Within r2SCAN, LiSnF$_3$ (R3m) (remark: doubtful: two programs disagree under PBEsol) is found to have an a-axis lattice constant of 5.666 Å, a unit cell dimension c of 7.064 Å and an average distance from the Sn site to its 3 nearest neighbors of 2.151 Å.
V4GaGeC2 (P-6m2) was studied in r2SCAN, where its a-axis lattice constant equals 2.958 Å, its unit cell dimension c equals 12.40 Å, its density ρ equals 6.537 g/cm³ and its mean nearest-neighbour distance equals 2.176 Å.
Within r2SCAN, LaPdSi (P-6m2) (+1.2% uniaxial strain along [1-100]) is found to have an a-axis lattice constant of 4.272 Å, a unit cell dimension c of 4.329 Å, a density ρ of 6.696 g/cm³, a mean nearest-neighbour distance of 2.720 Å, a shortest La nearest-neighbour distance of 3.259 Å and a distance from La to its farthest first-shell neighbor of 3.302 Å.
In the lab, unstrained SrCu2O2 (I41/amd) shows a = 5.48, c = 9.82 Å and a density of 5.51 g/cm³ (single crystal, direct density measurement). Within r2SCAN, SrCu$_2$O$_2$ (I4$_1$/amd) (uniaxially strained by -1% along [001]) is found to have an a-axis lattice constant of 5.486 Å, a unit cell dimension c of 9.745 Å, a density ρ of 5.588 g/cm³, a mean nearest-neighbour distance of 1.956 Å, a shortest Cu nearest-neighbour distance of 1.836 Å and a distance from Cu to its farthest first-shell neighbor of 1.836 Å.
RuPt$_2$NiAl$_4$ (Cmmm) was studied in r2SCAN, where its a-axis lattice constant equals 5.745 Å, its lattice constant b equals 12.16 Å, its unit cell dimension c equals 3.067 Å, its density ρ equals 10.20 g/cm³ and its mean nearest-neighbour distance equals 2.555 Å.
Within HSE06, ordered CdS$_{0.25}$Se$_{0.5}$Te$_{0.25}$ (P$\bar{4}$m2) (at p = 2 GPa) is found to have an a-axis lattice constant of 4.335 Å, a unit cell dimension c of 12.11 Å, a density ρ of 5.597 g/cm³, a mean nearest-neighbour distance of 2.618 Å, a shortest Se nearest-neighbour distance of 2.631 Å and a distance from Se to its farthest first-shell neighbor of 2.635 Å.
Within r2SCAN, KHg$_2$InSe$_4$ (I222) is found to have an a-axis lattice constant of 6.962 Å, a lattice constant b of 8.224 Å, a unit cell dimension c of 8.793 Å, a density ρ of 5.746 g/cm³, a mean nearest-neighbour distance of 2.636 Å and a shortest Se nearest-neighbour distance of 2.480 Å.
Within PBEsol, Ba$_2$Cu$_2$In (Immm) is found to have an a-axis lattice constant of 4.608 Å, a lattice constant b of 5.902 Å and a density ρ of 6.440 g/cm³.
WAlInO6 (P-31c) was studied in r2SCAN, where its a-axis lattice constant equals 4.982 Å, its unit cell dimension c equals 9.186 Å, its density ρ equals 7.091 g/cm³ and its mean nearest-neighbour distance equals 1.932 Å.
Experiment gives ZrO2 (P42/nmc) a = 5.11 Å (tetragonal, face-centred fluorite-type cell) and a density of 6.1 g/cm³ (tetragonal, theoretical density). Within PBEsol, tetragonal ZrO$_2$ is found to have an a-axis lattice constant of 3.587 Å, a unit cell dimension c of 5.176 Å, a density ρ of 6.145 g/cm³ and a Zr–neighbour distance averaged over the 4 closest atoms of 2.077 Å.
When Na3TeF (Pm-3m) is measured, a = 4.703 Å (powder, X-ray diffraction). Within HSE06, Na$_3$TeF (Pm$\bar{3}$m) is found to have an a-axis lattice constant of 4.686 Å, a density ρ of 3.478 g/cm³, a mean nearest-neighbour distance of 2.537 Å, a shortest Te nearest-neighbour distance of 3.314 Å and a distance from Te to its farthest first-shell neighbor of 3.314 Å.
InFeF$_6$ (P$\bar{1}$) was studied in HSE06 (remark: doubtful: two programs disagree under PBEsol), where its a-axis lattice constant equals 5.467 Å and its lattice constant b equals 5.467 Å.
Within r2SCAN, Ti$_3$InAl$_2$ (P4/mmm) is found to have an a-axis lattice constant of 2.883 Å, a unit cell dimension c of 12.28 Å, a density ρ of 5.084 g/cm³ and a mean nearest-neighbour distance of 2.819 Å.
Within r2SCAN, Mo3AlGa2Sb3 (Fmm2) is found to have an a-axis lattice constant of 4.891 Å, a lattice constant b of 14.68 Å, a unit cell dimension c of 8.602 Å, a density ρ of 8.816 g/cm³, a mean nearest-neighbour distance of 2.770 Å and a shortest Sb nearest-neighbour distance of 2.755 Å.
Within r2SCAN, ordered FrRb$_3$Te$_{1.5}$Se$_{0.5}$ (Fmm2) is found to have an a-axis lattice constant of 12.14 Å, a lattice constant b of 12.15 Å, a unit cell dimension c of 17.16 Å, a density ρ of 3.728 g/cm³ and a mean nearest-neighbour distance of 3.634 Å.
Within r2SCAN, CdSnPAs (I2$_1$2$_1$2$_1$) ((100) biaxial strain, ε = -1%) is found to have an a-axis lattice constant of 6.068 Å, a lattice constant b of 6.001 Å, a unit cell dimension c of 11.71 Å, a density ρ of 5.250 g/cm³, a mean nearest-neighbour distance of 2.561 Å and a shortest P nearest-neighbour distance of 2.535 Å.
Within HSE06, CsRb$_2$BiF$_6$ (R3) is found to have an a-axis lattice constant of 6.945 Å, a unit cell dimension c of 17.37 Å, a density ρ of 4.303 g/cm³ and a mean nearest-neighbour distance of 2.439 Å.
CoPt$_3$O$_6$ (Cmmm) (at p = 8 GPa) was studied in HSE06 (remark: not the ground state), where its a-axis lattice constant equals 6.979 Å, its lattice constant b equals 9.800 Å, its unit cell dimension c equals 3.122 Å, its density ρ equals 11.51 g/cm³, its mean nearest-neighbour distance equals 1.986 Å and its shortest O nearest-neighbour distance equals 1.949 Å.
Within r2SCAN, Al$_4$NP$_2$As (Pmm2) (uniaxially strained by -1% along [001]) is found to have an a-axis lattice constant of 3.741 Å, a lattice constant b of 3.744 Å, a unit cell dimension c of 10.19 Å, a density ρ of 3.012 g/cm³, a mean nearest-neighbour distance of 2.230 Å and a shortest As nearest-neighbour distance of 2.387 Å.
Ga2AlPAs2 (P3m1) (-0.75% biaxial strain in the (0001) plane) was studied in r2SCAN, where its a-axis lattice constant equals 3.930 Å, its unit cell dimension c equals 9.732 Å, its density ρ equals 4.430 g/cm³, its mean nearest-neighbour distance equals 2.401 Å, its shortest Ga nearest-neighbour distance equals 2.370 Å and its distance from Ga to its farthest first-shell neighbor equals 2.444 Å.
Measurements on BaTiO3 (R3m) at ambient pressure find a = 5.654, c = 6.954 Å (diffraction). Measurements on BaTiO3 (phase II) at ambient pressure find a density of 6.02 g/cm³ (calculated density, as from X-ray cell). rhombohedral BaTiO$_3$ (at p = 15 GPa) was studied in r2SCAN, where its a-axis lattice constant equals 5.521 Å, its unit cell dimension c equals 6.762 Å, its density ρ equals 6.507 g/cm³, its mean nearest-neighbour distance equals 2.110 Å, its distance from Ti to its farthest first-shell neighbor equals 1.956 Å and its relative volume change equals -8.403 %.
Within r2SCAN, V$_4$C$_3$ (C2/m) is found to have an a-axis lattice constant of 10.52 Å, a lattice constant b of 2.934 Å, a unit cell dimension c of 5.045 Å, a density ρ of 5.741 g/cm³, a mean nearest-neighbour distance of 1.991 Å and an angle β between the conventional lattice vectors a and c of 117.0 °.
ordered Mg$_{0.25}$Hg$_{0.75}$S$_{0.5}$Te$_{0.5}$ (R3m) was studied in r2SCAN, where its a-axis lattice constant equals 4.401 Å, its unit cell dimension c equals 43.14 Å, its density ρ equals 6.508 g/cm³, its mean nearest-neighbour distance equals 2.644 Å, its shortest S nearest-neighbour distance equals 2.541 Å and its distance from S to its farthest first-shell neighbor equals 2.644 Å.
Ti$_4$TaV$_3$Mn$_2$ (Amm2) was studied in r2SCAN, where its a-axis lattice constant equals 4.345 Å, its lattice constant b equals 4.345 Å, its unit cell dimension c equals 15.37 Å, its density ρ equals 7.268 g/cm³, its mean nearest-neighbour distance equals 2.555 Å and its shortest V nearest-neighbour distance equals 2.499 Å.
B$_7$P$_2$Bi$_3$Sb$_2$ (R3m) (at p = 2.5 GPa) was studied in r2SCAN, where its a-axis lattice constant equals 3.623 Å, its unit cell dimension c equals 62.31 Å, its density ρ equals 7.091 g/cm³, its mean nearest-neighbour distance equals 2.144 Å, its shortest Bi nearest-neighbour distance equals 2.265 Å and its distance from Bi to its farthest first-shell neighbor equals 2.373 Å.
Mg2HfO4 (C2/m) (-1.5% biaxial strain in the (100) plane) was studied in r2SCAN, where its a-axis lattice constant equals 11.12 Å, its lattice constant b equals 3.252 Å, its unit cell dimension c equals 5.056 Å, its density ρ equals 5.502 g/cm³, its mean nearest-neighbour distance equals 1.964 Å and its shortest Mg nearest-neighbour distance equals 1.937 Å.
Within HSE06, Cu$_2$GaBSe$_4$ (I$\bar{4}$) is found to have an a-axis lattice constant of 5.475 Å, a unit cell dimension c of 10.41 Å, a density ρ of 5.569 g/cm³, a mean nearest-neighbour distance of 2.210 Å and a mean nearest-neighbour distance of Se of 2.078 Å.
Within r2SCAN, SrPd$_2$P$_4$ (I4/mmm) is found to have an a-axis lattice constant of 6.925 Å, a unit cell dimension c of 5.661 Å, a density ρ of 5.192 g/cm³ and a mean nearest-neighbour distance of 2.387 Å.
SrGeF$_6$ (Fm$\bar{3}$m) ((111) biaxial strain, ε = +1.2%) was studied in r2SCAN, where its a-axis lattice constant equals 8.425 Å, its density ρ equals 3.048 g/cm³, its mean nearest-neighbour distance equals 1.877 Å, its shortest F nearest-neighbour distance equals 1.800 Å, its distance from F to its farthest first-shell neighbor equals 1.800 Å and its strain component in the direction normal to (111) equals -1.940 %.
Within r2SCAN, MnFe2 (Cmcm) (+2.4% biaxial strain in the (100) plane) is found to have an a-axis lattice constant of 2.408 Å, a lattice constant b of 13.01 Å, a unit cell dimension c of 3.964 Å, a density ρ of 8.915 g/cm³, a mean nearest-neighbour distance of 2.408 Å and a shortest Mn nearest-neighbour distance of 2.408 Å.
As measured, Al2Te3 (hexagonal, P63mc) has a density of 4.5 g/cm³. Al$_2$Te$_3$ (Imm2) was studied in r2SCAN, where its a-axis lattice constant equals 4.197 Å, its lattice constant b equals 12.69 Å, its unit cell dimension c equals 6.149 Å, its density ρ equals 4.430 g/cm³ and its mean nearest-neighbour distance equals 2.596 Å.
Within r2SCAN, CaScB$_4$ (P6/mmm) is found to have an a-axis lattice constant of 3.189 Å, a unit cell dimension c of 7.549 Å, a density ρ of 3.204 g/cm³ and a mean nearest-neighbour distance of 2.107 Å.